Calculated properties

Calculations on Sc on the Ti site (ScTi) in Al3Ti (C2/m) (1/9 substitution) with MS-B86bl (remark: doubtful: it includes the strain energy of another functional's geometry) yield a substitutional energy of 0.44 eV.
With hybrid DFT (HSE06), we obtain for Lu substituting for Hf in tetragonal SrHfO3 (I4/mcm) (1 in 6) a calculated largest eigenvalue gap in the neighborhood of the Fermi level of 5.064 eV, a calculated energy separation between the highest filled and lowest empty states of 0.000 eV, a total spin moment per cell of 1 Bohr magnetons and a maximum spin magnetic moment on a single atom of 0.264 Bohr magnetons. As measured, undoped SrHfO3 (cubic perovskite, Pm-3m) has a band gap of 6.1 eV.
Calculations on Hg2Al10NbTaTi2 (P4mm) (middle pair) with hybrid DFT (HSE06) (remark: doubtful: it includes the strain energy of another functional's geometry) yield an E_int of the pair (< 0 for attraction) of -0.575 eV.
With hybrid DFT (HSE06), we obtain for a neutral Se antisite on the Te site (SeTe) (site 2 of 4) in ZnHg6Se3Te4 (Cm) (42-atom simulation cell, with respect to the elemental phases) (remark: doubtful: it includes the strain energy of another functional's geometry) an E_f of -0.12 eV.
Calculations on a (11-20)-oriented Y2CN2O2 surface (P-3m1) (t_film = 3.7 Å) with DFT (PBEsol) yield an ionization potential (IP) of 5.26 eV.
Calculations on Na on the Pb site (NaPb) in altaite (PbTe) (1/16 substitution) with DFT (r2SCAN) yield a calculated largest eigenvalue gap in the neighborhood of the Fermi level of 1.031 eV and a calculated energy separation between the highest filled and lowest empty states of 0.000 eV. In the lab, undoped PbTe (rock salt, Fm-3m) shows a band gap of 0.19 eV (4 K, earlier experiment).
With DFT (PBEsol), we obtain for a neutral In vacancy (VIn) in InPd2Th2 (P4/mbm) (supercell size: 30 atoms) a DOS within ~0.4 eV of E_F of 0.743 states/eV per atom.
With HISS, we obtain for a two-dimensional (2D) nanosheet of Sn3Zr2S5Se5 (Cm) (2L) an ionization potential (IP) of 6.93 eV.
With OFR2, we obtain for Hf3P (I-4) a DOS within ~0.4 eV of E_F of 0.668 states/eV per atom.
Calculations on a two-dimensional (2D) nanosheet of ZrHfS2Se2 (Cm) (1L) with r2SCAN+D3(BJ) yield a formation energy from the elements of -1.64 eV/atom.
Calculations on Ni3Hf4P8 (P-4m2) with hybrid DFT (HSE06) yield a bulk elastic modulus of 167 GPa.
With hybrid DFT (HSE06), we obtain for a (010)-oriented Ti3C2N surface (Immm) (t_film = 4.3 Å) a DOS within ~0.2 eV of E_F of 0.199 states/eV per atom.
With MGGAC, we obtain for a neutral Sn vacancy (VSn) (next to 4 Ge) in SnGe4Si (P1) (supercell size: 24 atoms) a DOS within ~0.4 eV of E_F of 0.123 states/eV per atom.
Calculations on a neutral Pt vacancy (VPt) in Pt6Ba2BSb (R-3m) (supercell size: 30 atoms) with r2SCAN+SOC yield a DOS within ~0.4 eV of E_F of 0.427 states/eV per atom.
Calculations on F on the O site (FO) (site 1 of 2) in PbBi2CdO6 (R3) (1/24 substitution) with DFT (r2SCAN) yield a total spin moment per cell of 1 Bohr magnetons and a maximum spin magnetic moment on a single atom of 0.187 Bohr magnetons.
With PBEsol+D3(BJ), we obtain for GaInS2Se (Cm) a calculated largest eigenvalue gap in the neighborhood of the Fermi level of 0.363 eV and a calculated energy separation between the highest filled and lowest empty states of 0.363 eV.
Calculations on MgNa4Si2Se6 (C2) with DFT (r2SCAN) yield an a-axis lattice constant of 7.652 angstrom, a lattice constant b of 11.86 angstrom and a unit cell dimension c of 7.052 angstrom.
With LAK, we obtain for Al7SiP6As2 (Imm2) (two widely spaced dopants) (remark: doubtful: it includes the strain energy of another functional's geometry) an E_int of the pair (< 0 for attraction) of 0.007 eV.
Calculations on NiRhNb6 (Pm-3) with DFT (r2SCAN) yield an a-axis lattice constant of 5.107 angstrom.
With HISS, we obtain for a (010)-oriented CuBSSe surface (Cc) (t_film = 10.8 Å) an EA of 3.58 eV.
With B3LYP, we obtain for GaAuS2 (Cc) a calculated largest eigenvalue gap in the neighborhood of the Fermi level of 2.701 eV and a calculated energy separation between the highest filled and lowest empty states of 2.701 eV.
Calculations on Se substituting for Br (site 1 of 2) in Cs4AuBr3 (Cmmm) (1 in 12) with DFT (PBEsol) yield a total spin moment per cell of 1 Bohr magnetons.
With DFT (r2SCAN), we obtain for a neutral interstitial N atom (N_i) in Pd4ScCa2Ge3 (P-4m2) (30-atom simulation cell, with respect to the elemental phases) an E_f of -0.08 eV.
Calculations on a neutral interstitial C atom (C_i) in Rh7Nb (Fm-3m) (32-atom host supercell, Nb-rich regime) with r2SCAN+rVV10+SOC yield an E_f of 0.93 eV.